crystal; symmetry; case; observed; theory; remark; V/N [Å³/atom]
TiPtPb; F-43m; -; -; LDA; -; 19.8
C6H9N3S2; P21; -1.2% biaxial strain in the (001) plane; -; r²SCAN+D3(BJ); -; 11.3
tetragonal CaTiO3; I4/mcm; -3% isotropic strain within the (001) plane; unstrained CaTiO3 (I4/mcm): volume 11.76 Å³/atom (298 K, diffraction); r2SCAN; -; 10.8
Cd3HgS2Te2; R3m; -; -; MACE-MPA-0 (machine-learned potential); -; 31.4
Pt12AlSi3; P4/mmm; -; -; HSE12; -; 14.5
TiHfCN; R3m; -; -; SCAN; -; 10.9
LiTlO; Pmmn; -; -; HSE06; -; 17.2
VFeCoNi; Pmmm; 3 GPa; -; PBEsol; doubtful; 10.6
Ga5Al2P4Sb3; R3m; -1.2% isotropic strain within the (10-10) plane; -; PBEsol; -; 23.4
KAg3CdC6N6; P312; +1.5% isotropic strain within the (0001) plane; -; MACE-MPA-0 (machine-learned potential); doubtful: it relaxed to a cell whose proportions differ from the given one's by over 8%; 22.0
RbAu3S2; C2/m; -; -; SCAN; -; 27.6
CaOF; C2/m; +1.2% isotropic strain within the (001) plane; -; SevenNet-0 (machine-learned potential); -; 13.6
Pb2MgSn2S5; R-3m; -; -; PBEsol; -; 23.3
Cs3RbOI2; Immm; +2% isotropic strain within the (001) plane; -; PET-OMat-S (machine-learned potential); -; 48.9
MgZrPd2; Fm-3m; -; -; PET-MAD-S 1.6 (machine-learned potential); -; 17.3
Nb2MnRu3; P4/mmm; -; -; PBEsol; not the ground state; 14.8
hcp Co; -; -1.6% axial strain in the [1-100] direction; unstrained Co (P63/mmc): volume 11.08 Å³/atom (diffraction); TM; -; 10.4
ZrScP4; P6/mmm; -; -; PET-OMAD-S (machine-learned potential); -; 16.0
L12 Fe3Ga; Pm-3m; +1.5% axial strain in the [111] direction; unstrained Fe3Ga (Pm-3m): volume 12.45 Å³/atom (diffraction); MACE-MPA-0 (machine-learned potential); -; 12.4
NaMnAs2; I4/mmm; 1.5 GPa; -; SevenNet-0 (machine-learned potential); -; 18.8
MnGe4S5; I4; spins ferromagnetic; -; PBEsol; -; 18.6
Pt2Cu3; R-3m; -; -; r2SCAN; -; 13.3
Li2TlAsS4; I-42m; +1.5% isotropic strain within the (100) plane; -; PBEsol; -; 22.0
ScAgLi2; Fm-3m; -; -; SevenNet-l3i5 (machine-learned potential); -; 17.6